Simulation summary

GGA-PBEsol run on rhombohedral BeCdZn2S4 in No. 160, biaxial ε∥ = +1.5%, (0001) plane (remark: without LO-TO splitting) finished: ω_max(Γ) = 595 1/cm
GGA-PBEsol run on triclinic AgPbF6 in No. 2 (remark: without LO-TO splitting) finished: ω_max(Γ) = 498 1/cm
GGA-PBEsol run on tetragonal Sn3Ge2C in No. 119, -2% strain applied along the [001] axis (remark: without LO-TO splitting) finished: ω_max(Γ) = 431 1/cm
GGA-PBEsol run on VNi6Sn in P4/mmm (remark: without LO-TO splitting) finished: ω_max(Γ) = 294 1/cm
HSE run on rhombohedral ZnBiAsSe in No. 160, at the lattice parameters of ZnInAsSe (remark: without LO-TO splitting) finished: ω_max(Γ) = 251 1/cm
GGA-PBEsol run on CuHg2InTe4 in Cm (remark: without LO-TO splitting) finished: ω_max(Γ) = 170 1/cm
PET-OMAD-S+D3(BJ) (machine-learned potential) run on trigonal Hf2SnSSe5 in No. 156, +2.4% strain applied along the [11-20] axis (remark: without LO-TO splitting) finished: ω_max(Γ) = 289 1/cm
GGA-PBEsol run on YPdP in P63/mmc, +1% biaxial strain in the (0001) plane (remark: without LO-TO splitting) finished: ω_max(Γ) = 310 1/cm
GGA-PBEsol run on monoclinic AlInGaBAs4 in No. 6, pressure: 1.5 GPa (remark: without LO-TO splitting) finished: ω_max(Γ) = 583 1/cm
optB88-vdW run on antiperovskite Ca3SnO in Pm-3m (remark: without LO-TO splitting) finished: ω_max(Γ) = 303 1/cm
rev-vdW-DF2 run on 2H-tungsten(IV) selenide, +1.5% strain applied along the [11-20] axis (remark: without LO-TO splitting) finished: ω_max(Γ) = 298 1/cm [measured: unstrained WSe2 (P63/mmc): highest zone-centre phonon 310 cm⁻¹ (resonant Raman scattering)]
HSE run on hexagonal Nb2CSb in No. 194, at the lattice parameters of Hf2CSb (remark: without LO-TO splitting) finished: ω_max(Γ) = 568 1/cm